Computed values

When PdSeTe in P3m1, #156 is calculated with vdW-DF-C09, the near-Fermi-level density of states (DOS, window half-width ≈ 0.2 eV) is 0.441 states/eV per atom and the ⟨vF⟩ is 6.356 10⁵ m/s.
We ran PBEsol on Mn6RuPtC2 (manganese ruthenium platinum carbide) in P4/mmm, #123 (remark: doubtful) and found that its magnetic moment per atom is 0.8 μ_B/atom.
When Ta2NbN3 (tantalum niobium nitride) in P3, #143 is calculated with RPBE (remark: doubtful: it includes the strain energy of another functional's geometry), the formation energy is -1.0 eV/atom.
Measurements on unstrained Fe3NiN (Pm-3m) find a saturation moment per atom of 1.43 μB (powder). When Fe3NiN in Pm-3m (on the lattice of Fe3PdN) is calculated with PBEsol, the magnetic moment per atom is 1.6 μ_B/atom.